- GaMnCu$_{2}$ (space group Fm-3m): WC electronic density of states near the Fermi level (within about 0.2 eV) 0.332 states/eV per atom, average Fermi velocity 7.469 10⁵ m/s, spin polarization near the Fermi level 1.49 %, largest atomic spin magnetic moment 3.337 μ_B
- Ta3SiC (space group Cmcm): DFT (r2SCAN) electronic density of states near the Fermi level (within about 0.2 eV) 0.398 states/eV per atom, polycrystalline shear modulus in the Voigt-Reuss-Hill approximation 136.0 GPa, aggregate Young's modulus Y (VRH) 346.4 GPa, Poisson's ratio ν$_{H}$ in the Hill approximation 0.274, aggregate compressional wave velocity V$_{P}$ 5.650 km/s, transverse elastic wave velocity in the polycrystal 3.154 km/s
- Ni$_{4}$LaCaGe$_{4}$ (space group P4/mmm): hybrid DFT (HSE06) electronic density of states near the Fermi level (within about 0.2 eV) 0.463 states/eV per atom
- Pt$_{3}$Te$_{2}$ (space group Cmcm): rSCAN electronic density of states near the Fermi level (within about 0.2 eV) 0.523 states/eV per atom
- Pt$_{2}$TaSe$_{3}$Te$_{3}$ (space group P3m1): DFT (LDA) electronic density of states near the Fermi level (within about 0.2 eV) 0.463 states/eV per atom
- KOsOCl4 (space group C2/m): r2SCAN+D3(BJ) electronic density of states near the Fermi level (within about 0.2 eV) 0.541 states/eV per atom, spin polarization near the Fermi level -69.18 %
- BaAg2SnSi (space group I4mm): DFT (LDA) electronic density of states near the Fermi level (within about 0.2 eV) 0.368 states/eV per atom
- In$_{2}$NiCo (space group P3m1): DFT (PBEsol) electronic density of states near the Fermi level (within about 0.2 eV) 1.141 states/eV per atom, spin polarization near the Fermi level -57.72 %, largest atomic spin magnetic moment 1.556 μ_B
- Mn$_{2}$O$_{3}$ (manganese(III) oxide) (space group R-3c): DFT (PBEsol) electronic density of states near the Fermi level (within about 0.2 eV) 0.613 states/eV per atom, largest atomic spin magnetic moment 2.385 μ_B [experiment: Mn2O3 (Pbca): ordered moment = 3.3 μB (for Mn, 2 K, neutron powder diffraction)]
- MgAuSb (space group F-43m), -1% biaxial strain in the (001) plane: DFT (r2SCAN) electronic density of states near the Fermi level (within about 0.2 eV) 0.137 states/eV per atom, strain energy per atom 1.382 meV/atom, mean biaxial stress (tension positive) -0.919 GPa
- Ni$_{2}$CoRu$_{5}$ (space group I4/mmm): DFT (r2SCAN) electronic density of states near the Fermi level (within about 0.2 eV) 1.072 states/eV per atom, spin polarization near the Fermi level 4.65 %, largest atomic spin magnetic moment 1.725 μ_B
- ZnAg$_{4}$Sr (space group P-6m2): WC (remark: doubtful) electronic density of states near the Fermi level (within about 0.2 eV) 0.457 states/eV per atom
- HfMo3N4 (space group C2/m), -1% uniaxial strain along [001]: DFT (r2SCAN) electronic density of states near the Fermi level (within about 0.2 eV) 0.325 states/eV per atom, strain energy per atom 1.458 meV/atom, uniaxial tensile stress (negative in compression) -4.375 GPa
- BiVO$_{3}$ (space group Pm-3m), on the lattice of AlBiO3: SCAN electronic density of states near the Fermi level (within about 0.2 eV) 0.623 states/eV per atom, spin polarization near the Fermi level 75.07 %, largest atomic spin magnetic moment 1.541 μ_B
- InBi (indium bismuthide) (space group P-6m2), -2% uniaxial strain along [0001]: DFT (LDA) (remark: doubtful: the k-mesh, or the interpolation on it, may be too coarse) electronic density of states near the Fermi level (within about 0.2 eV) 0.559 states/eV per atom
- CdO (space group Fm-3m), +1.6% biaxial strain in the (001) plane: WC electronic density of states near the Fermi level (within about 0.2 eV) 0.201 states/eV per atom, average Fermi velocity 2.276 10⁵ m/s
- Hg$_{2}$Ge$_{2}$Sb$_{3}$P (space group C2): r2SCAN-L electronic density of states near the Fermi level (within about 0.2 eV) 0.029 states/eV per atom
- cubic titanium trifluoride: SOGGA electronic density of states near the Fermi level (within about 0.2 eV) 0.536 states/eV per atom, average Fermi velocity 2.670 10⁵ m/s, spin polarization near the Fermi level 99.13 %, polycrystalline shear modulus in the Voigt-Reuss-Hill approximation 47.13 GPa, aggregate Young's modulus Y (VRH) 124.0 GPa, elastic tensor component C$_{11}$ 284.7 GPa
- TaZrK$_{2}$O$_{6}$ (space group Fm-3m): N12 electronic density of states near the Fermi level (within about 0.2 eV) 0.537 states/eV per atom, polycrystalline shear modulus in the Voigt-Reuss-Hill approximation 96.19 GPa, aggregate Young's modulus Y (VRH) 242.2 GPa, elastic tensor component C$_{11}$ 364.0 GPa, elastic tensor component C$_{12}$ 69.51 GPa, elastic tensor component C$_{44}$ 71.85 GPa
- MoCrPAs$_{3}$ (space group Cm), on the lattice of WMoPAs3: DFT (r2SCAN) electronic density of states near the Fermi level (within about 0.2 eV) 0.349 states/eV per atom
- CuPt$_{7}$ (space group Fm-3m), +3% biaxial strain in the (001) plane: N12-SX electronic density of states near the Fermi level (within about 0.2 eV) 0.712 states/eV per atom
- Ag$_{2}$W$_{2}$NbTa$_{3}$ (space group Pmm2): r2SCAN+SOC electronic density of states near the Fermi level (within about 0.2 eV) 0.786 states/eV per atom
- Pb$_{4}$La$_{5}$ (space group C2/m): r2SCAN+SOC electronic density of states near the Fermi level (within about 0.2 eV) 0.661 states/eV per atom
- PbCd$_{2}$SiAs$_{4}$ (space group I-42m): MS0 electronic density of states near the Fermi level (within about 0.2 eV) 0.170 states/eV per atom
- Sn$_{4}$CoRuCa$_{2}$ (space group Amm2), +1.5% biaxial strain in the (001) plane: HISS+SOC (remark: doubtful: the cells may be in different spin or electronic states, so their differences needn't come from the stated change) electronic density of states near the Fermi level (within about 0.2 eV) 0.433 states/eV per atom
- BaNbP2 (space group R-3m): LAK electronic density of states near the Fermi level (within about 0.2 eV) 0.593 states/eV per atom, average Fermi velocity 3.894 10⁵ m/s
- SrCu (space group Pm-3m): PBEsol+D3(BJ) electronic density of states near the Fermi level (within about 0.2 eV) 0.741 states/eV per atom, average Fermi velocity 6.061 10⁵ m/s, energy relative to the P63/mmc phase 104.0 meV/atom
- AlCoRuTi (space group Pmmm): DFT (PBEsol) electronic density of states near the Fermi level (within about 0.2 eV) 0.166 states/eV per atom, average Fermi velocity 3.149 10⁵ m/s, polycrystalline shear modulus in the Voigt-Reuss-Hill approximation 119.8 GPa, aggregate Young's modulus Y (VRH) 303.0 GPa, Poisson's ratio ν$_{H}$ in the Hill approximation 0.265, aggregate compressional wave velocity V$_{P}$ 7.016 km/s
- PbIr (space group P6$_{3}$/mmc): TM electronic density of states near the Fermi level (within about 0.2 eV) 0.463 states/eV per atom, average Fermi velocity 6.507 10⁵ m/s
- Au2InBi2 (space group P63/mmc), at 6 GPa: MS-B86bl electronic density of states near the Fermi level (within about 0.2 eV) 0.310 states/eV per atom
- VPd2Au (space group Cmcm): HISS (remark: not the ground state) electronic density of states near the Fermi level (within about 0.2 eV) 0.273 states/eV per atom, spin polarization near the Fermi level 19.94 %, largest atomic spin magnetic moment 2.542 μ_B
- RhTi$_{5}$ (space group C2/m), +2.25% shear strain between [001] and [010]: DFT (PBEsol) electronic density of states near the Fermi level (within about 0.2 eV) 1.425 states/eV per atom, strain energy per atom 1.647 meV/atom, τ 1.501 GPa